Computed values

Within hybrid DFT (HSE06), HgMg₂Se₂Te (space group P3m1) is found to have a conduction-band effective mass of 0.13 m₀.

Within DFT (PBEsol), V₄Co₄Si₃Ge (space group P4̄3m) is found to have a conduction-band effective mass of 0.35 m₀.

Cu2GeO3 (space group Cc) was studied in HISS, where its conduction-band effective mass equals 0.52 m₀.

Li₂H₈AsPC₂O₆ (space group P2₁) was studied in r2SCAN+D3(BJ), where its conduction-band effective mass equals 0.61 m₀.

Within DFT-LDA, ZnSnGeO₅ (space group C2/c) is found to have a conduction-band effective mass of 0.26 m₀.

Pb2ClF5 (space group I4mm) was studied in DFT (PBEsol), where its conduction-band effective mass equals 0.45 m₀.

Cu3TaSSe3 (space group R3m) was studied in DFT (r2SCAN), where its conduction-band effective mass equals 1.09 m₀.

Mg6Hg4SeSTe8 (space group Pm) was studied in DFT (r2SCAN), where its conduction-band effective mass equals 0.09 m₀.

CsICl₆ (space group R3̄m) was studied in DFT (PBEsol) (remark: doubtful), where its conduction-band effective mass equals 0.71 m₀.

InGa₄AlN₆ (space group P3) was studied in DFT (r2SCAN), where its conduction-band effective mass equals 0.19 m₀.

Within rSCAN, Sc₂Zr₂O₇ (space group C2/m) is found to have a conduction-band effective mass of 0.80 m₀.

zinc-blende CdSe was studied in DFT (PBEsol), where its conduction-band effective mass equals 0.05 m₀. In experiments on CdSe (F-43m), the electron mass is 0.119 m_e (film, doped, 10.5 nm, 4.2 K, cyclotron resonance).

YCuSe2 (space group P2/m) was studied in WC, where its conduction-band effective mass equals 0.32 m₀.

RbMgIrCl6 (space group P312) was studied in r2SCAN+SOC (remark: doubtful), where its conduction-band effective mass equals 6.39 m₀.

A 2D sheet of LiH₂N (space group C2/c) (number of layers: 1) was studied in optB88-vdW, where its conduction-band effective mass equals 0.61 m₀.

GaB₂P₃ (space group Imm2) was studied in DFT (r2SCAN), where its conduction-band effective mass equals 0.32 m₀.